At the PET-OMat-S (machine-learned potential) level, rhombohedral NiCoVSi3 (space group R3m) (+2.4% [0001] uniaxial strain) shows an average volume per atom of 13 A^3/atom.
According to PBE+U, hexagonal FeK3Cs3O4 (space group P63mc) has an average volume per atom of 29 A^3/atom.
At the PBEsol+D3(BJ) level, monoclinic dicopper tin trisulfide ((001) in-plane biaxial strain of +2.4%) shows an average volume per atom of 20 A^3/atom. As measured, unstrained Cu2SnS3 (Cc) has a volume of 20.06 Å³/atom (293 K, diffraction).
According to revPBE, rhombohedral TiAgS2 (space group R3m) has an average volume per atom of 18 A^3/atom.
At the DFT (PBEsol) level, zinc-blende gallium(III) antimonide (space group F-43m) (+1.5% [111] uniaxial strain) shows an average volume per atom of 29 A^3/atom.
According to SevenNet-l3i5 (machine-learned potential), MgCo6Ge6 (space group P6/mmm) (-0.5% biaxial strain in the (10-10) plane) has an average volume per atom of 13 A^3/atom. As measured, unstrained MgCo6Ge6 (P6/mmm) has a volume of 13.27 Å³/atom (diffraction).
According to PET-OMat-S (machine-learned potential), rhombohedral NiCoSi4 (space group R-3m) has an average volume per atom of 13 A^3/atom.
At the PET-OMAD-S (machine-learned potential) level, hexagonal Li2AsCl (space group P-6m2) shows an average volume per atom of 18 A^3/atom.